r²SCAN run on hexagonal Sc₃Co (P6₃/mmc, #194) finished: calculated band gap = 0.00 eV
r²SCAN run on trigonal SnGe₇C₄ (P3m1, #156), -0.5% [112̄0] uniaxial strain finished: lowest optical-branch frequency at the BZ center (negative for an imaginary mode) = 44.68 1/cm
LDA run on Ba2Zn2SiGe (P-6m2) finished: ΔEf = -0.47 eV per atom
PBEsol run on orthorhombic HfTaPt₄ (Pmmm, #47) finished: Debye temperature from elastic constants = 269.8 K
HSE06 run on tetragonal Zn₃BN₃ (P4/mmm, #123) finished: lowest optical-branch frequency at the BZ center (negative for an imaginary mode) = 82.94 1/cm
r²SCAN run on rhombohedral MgCdO₂ (R3m, #160), under an applied pressure of 4 GPa finished: calculated band gap = 1.24 eV
r²SCAN run on cubic ScPdNiGa (F4̄3m, #216), using the TiPdNiGa cell parameters finished: average nearest-neighbour interatomic distance = 2.616 Å, average nearest-neighbor distance at the 8-coordinate Sc site = 2.616 Å
PBEsol+U run on tetragonal Hf₂Ti₂O (P4/mmm, #123) finished: volume per atom = 16.2 Å³/atom
r²SCAN run on PbO (Fm-3m) finished: volume per atom = 17.7 Å³/atom [experiment: PbO (P4/nmm): volume 19.67 Å³/atom (182 K, diffraction)]
SevenNet-l3i5 (machine-learned potential) run on full-Heusler MnRh₂Sb (Fm3̄m, #225) finished: lowest optical-branch frequency at the BZ center (negative for an imaginary mode) = 103.5 1/cm
PET-MAD-S 1.6 (machine-learned potential) run on rhombohedral Na₅H₄F (R3̄m, #166) finished: volume per atom = 13.2 Å³/atom
PBEsol run on cubic Nb₃AsN (Pm3̄m, #221) finished: ħω_p (directional average) = 4.545 eV, orientationally averaged ρλ figure of merit = 15.20 10⁻¹⁶ Ω m², VRH Poisson's ratio = 0.329, polycrystalline longitudinal sound velocity = 6.352 km/s, isotropic aggregate VS = 3.204 km/s, Debye temperature from elastic constants = 437.3 K
HSEsol run on CGe8Si3 (P3m1) finished: calculated band gap = 0.00 eV
r²SCAN run on tetragonal Ta₅Rh₂ (I4/mmm, #139) (remark: without LO-TO splitting) finished: highest phonon wavenumber at q = 0 (without LO–TO splitting) = 197 1/cm
r²SCAN run on VPt3 (Pm-3m), +3% uniaxial strain along [001] finished: mean density of states in a window of roughly ±0.2 eV centred on EF = 0.944 states/eV per atom, average vF = 2.894 10⁵ m/s, spin polarisation near the Fermi level = 60.43 %, maximum atom-resolved spin moment = 1.746 Bohr magnetons, E(ε) − E(0) = 9.673 meV/atom, uniaxial stress (+ tensile, − compressive) = 7.006 GPa [experiment: unstrained VPt3 (phase not stated): ordered moment 1 μB (for V, 1.7 K, atomically ordered)]
PBEsol run on orthorhombic Sr₂Zn₃NiSi₄N₂ (C222, #21) finished: bulk modulus K = 99 GPa
r²SCAN run on trigonal HgMg₃Se₃Te (P3m1, #156), -2.4% (112̄0) biaxial strain finished: lowest optical-branch frequency at the BZ center (negative for an imaginary mode) = 21.43 1/cm
optB88-vdW run on orthorhombic Sr₂Mn₂SnGe (Imma, #74) (remark: not the ground state; doubtful: it includes the strain energy of another functional's geometry) finished: alloy formation enthalpy from the P4/nmm parent compounds SrMnSn and SrMnGe = 20.81 meV/atom
r²SCAN run on orthorhombic Sc₄Ag₄AlIn₃ (Imm2, #44) finished: mean Al–neighbor distance (3 nearest neighbors) = 2.635 Å
PBEsol run on kotulskite (PdTe) (P6₃/mmc, #194), -2.4% (101̄0) biaxial strain (remark: without LO-TO splitting) finished: highest phonon wavenumber at q = 0 (without LO–TO splitting) = 213 1/cm
LDA run on orthorhombic Sn₂H₃Br (Cmcm, #63) finished: volume per atom = 17.1 Å³/atom
rVV10+U run on rhombohedral RbCrS₂ (R3m, #160), +1% (101̄0) biaxial strain finished: calculated band gap = 1.43 eV
PBEsol run on orthorhombic YInS₃ (Pnma, #62) (remark: without LO-TO splitting) finished: highest phonon wavenumber at q = 0 (without LO–TO splitting) = 325 1/cm
HSE06+D3(BJ) run on triclinic SeOF₂ (P1, #1), under an applied pressure of 3 GPa finished: calculated band gap = 5.65 eV